MS2 predicts that Sr2HfRuO6 in C2/m (+4.5% biaxial strain in the (001) plane, other dimensions held) has a magnetic moment per atom of 0.2 μ_B/atom.
r²SCAN gives Cd3B2Sn3C2 in P-6m2 (+1.6% (0001) biaxial strain, out-of-plane dimension fixed) (remark: doubtful) a D(E) averaged from about 0.2 eV below to about 0.2 eV above E_F of 0.209 states/eV per atom.
Experiment gives ScN (rock-salt, Fm-3m) a smallest direct gap of 2.1 eV. PBEsol predicts that zinc-blende ScN in F-43m has a calculated direct band gap of 2.346 eV.
PBEsol predicts that NbNa2NO6 in R32 (remark: doubtful) has a CBM effective mass of 3.09 m_0.
PBEsol predicts that Sn2SiGe3 in Imm2 (+1% biaxial strain in the (001) plane) has an atomic volume of 26 Å³ per atom.
In experiments on unstrained BaMn2As2 (tetragonal ThCr2Si2-type, I4/mmm), the ordered moment is 3.88 μB (for Mn, 10 K, neutron powder diffraction). PBEsol predicts that BaMn2As2 in I4/mmm (+1% biaxial strain in the (110) plane) has a D(E) averaged from about 0.2 eV below to about 0.2 eV above E_F of 0.201 states/eV per atom, a maximum site-projected spin moment of 3.114 μB, an E(ε) − E(0) of 1.377 meV/atom and an average in-plane stress (σ_xx + σ_yy)/2 (tensile > 0) of 1.063 GPa.
PBEsol gives ScInNAs in P3m1 (remark: doubtful: the gap is so narrow that the bands may be crossed or inverted) a calculated direct band gap of 0.111 eV.
As measured, unstrained GeS (Pnma) has a smallest direct gap of 1.6 eV (single crystal, room-temperature absorption). LDA predicts that orthorhombic GeS in Pnma (+2% uniaxial strain along [001]) has a calculated direct band gap of 1.061 eV.
PBEsol predicts that GaAlB2N4 in Amm2 (+2% [001] uniaxial strain) has a CBM effective mass of 0.48 m_0.
GFN1-xTB (tight binding) gives Bi2Se in I41/amd (+1% [001] uniaxial strain) an atomic volume of 30 Å³ per atom.
PBE predicts that Cd2SeTe in R-3m has an enthalpy of formation of -0.4 eV per atom.
When Sb2S3 (orthorhombic, Pnma) is measured, the density is 4.6 g/cm³. PBE+D3(BJ) predicts that Sb2S3 in C2/m has a unit cell dimension a of 14.04 angstrom, a unit-cell edge length b of 3.799 angstrom, a length of lattice vector c of 9.007 angstrom, a density ρ of 4.719 g/cm3, a nearest-neighbor distance averaged over all atoms of 2.513 angstrom and a β (conventional cell) of 95.65 degrees.
PBEsol predicts that a 2D sheet of MoTe4Br (uniaxial strain ε_yy = +1%, y in-plane and ⊥ shortest lattice vector) has a wavenumber of the lowest-lying optical phonon at the Brillouin zone centre (negative if imaginary) of 16.62 1/cm.
MS2 gives zinc-blende SiGe in F-43m (-1.6% biaxial strain in the (110) plane) an atomic volume of 21 Å³ per atom.
r²SCAN predicts that AlIn5P5As in P3m1 has a harmonic mean of the directional hole effective masses of 0.210 m_0.
PBEsol gives Bi2O2Se in I4/mmm a calculated band gap of 0.4 eV.
PBEsol gives La2TaSbO8 in Cm (remark: doubtful) a harmonic mean of the directional hole effective masses of 2.549 m_0.
PBEsol predicts that Ga2SnO4 in Ama2 has a density ρ of 5.165 g/cm3, a nearest-neighbor distance averaged over all atoms of 1.884 angstrom, a unit cell dimension a of 8.441 angstrom, a unit-cell edge length b of 9.489 angstrom, a length of lattice vector c of 5.172 angstrom and a Sn-site bond length averaged over the 5 nearest neighbours of 2.420 angstrom.
LDA gives GeBi2Sb2Te7 in P3m1 (under biaxial strain of -3% in the (0001) plane) an E(ε) − E(0) of 14.47 meV/atom and an average in-plane stress (σ_xx + σ_yy)/2 (tensile > 0) of -2.561 GPa.
rSCAN gives PdTi2ZrSi4 in Pm (remark: doubtful: it includes the strain energy of another functional's geometry) an enthalpy of formation of -0.6 eV per atom.
PET-OMat-S (machine-learned potential) predicts that NiIr3Si8 in R-3m has a C44 of 39.60 GPa, a Poisson's ratio (Voigt–Reuss–Hill average) of 0.403, a longitudinal wave speed c_L in a polycrystal of 5.212 km/s, a transverse acoustic velocity v_T in polycrystalline form of 2.103 km/s and a Debye temperature from elastic constants of 286.9 K.
PBE gives Ge3C5 in P-43m a calculated band gap of 1.2 eV.
Experiment gives PbI2 (P-3m1) a band gap of 2.3 eV. GW (G0W0 from PBE) predicts that PbI2 in Cmce has a calculated band gap of 3.1 eV.
SevenNet-0+D3(BJ) (machine-learned potential) gives ordered Zr0.5Ti0.5S2 in P-3m1 (under biaxial strain of +1% in the (0001) plane) an atomic volume of 20 Å³ per atom.